First-principles data

When Al2 O6 Sr1 Ti1 [Imm2] is calculated with rigid-ion Morse (force field) (remark: without LO-TO splitting), the highest phonon wavenumber at q = 0 (without LO–TO splitting) is 882 cm^-1.
We ran EAM (force field) on D022 TiAl₃ [I4/mmm] (-1.5% (001) biaxial strain) (remark: doubtful: it relaxed to a cell whose proportions differ from the given one's by over 8%) and found that its strain energy is 3.948 meV per atom and its half-trace of the in-plane stress tensor (compression negative) is -2.617 GPa.
Measurements on Fe (Im-3m) find a volume of 11.73 Å³/atom (diffraction). We ran DFT-PBEsol on Fe [Fm3̄m] (remark: doubtful) and found that its cell volume per atom is 9.8 Å³/atom.
When Mo1 Re1 S4 [P3̄m1] (2 GPa) is calculated with DFT (LDA), the electronic density of states near the Fermi level (within about 0.4 eV) is 0.423 states/eV per atom.
We ran DFT (LDA) on AuBiAsCl [R3m] and found that its calculated VBM–CBM gap is 0.54 eV.
When Cu1 F4 Na2 [P2₁/c] is calculated with PBE+D3(BJ) (remark: doubtful), the hole effective mass mh* harmonically averaged over directions is 7.001 mₑ.
We ran DFT-PBEsol on N3 Nb1 Ta1 Ti1 [Pmm2] (+1% uniaxial strain parallel to [001]) and found that its cell volume per atom is 10.3 Å³/atom.
We ran PBE+U on a two-dimensional (2D) nanosheet of Cd1 Cl2 and found that its VBM depth below vacuum is 8.04 eV.
In the lab, HfN (Fm-3m) shows a volume of 11.53 Å³/atom (diffraction). We ran r2SCAN+rVV10 on rocksalt HfN [Fm3̄m] and found that its cell volume per atom is 11.4 Å³/atom.
When Al7 Ba1 Ge1 Sr1 [P4mm] (+1% (001) biaxial strain) is calculated with PBE+D3, the calculated VBM–CBM gap is 0.00 eV.
When Al4 As1 N2 P1 [P4̄2m] is calculated with DFT-PBEsol, the electronic density of states near the Fermi level (within about 0.2 eV) is 0.163 states/eV per atom, the isotropic shear modulus μ (Hill approximation) is 47.35 GPa, the VRH-averaged elastic modulus E is 125.4 GPa, the c11 is 183.6 GPa, the c12 is 74.21 GPa and the c13 is 99.48 GPa.
As measured, PbS0.5Se0.5 (alloy, Fm-3m) has a band gap of 0.33 eV (300 K). When ordered PbS₀.₅Se₀.₅ [R3̄m] is calculated with DFT-HSE06, the calculated VBM–CBM gap is 0.95 eV.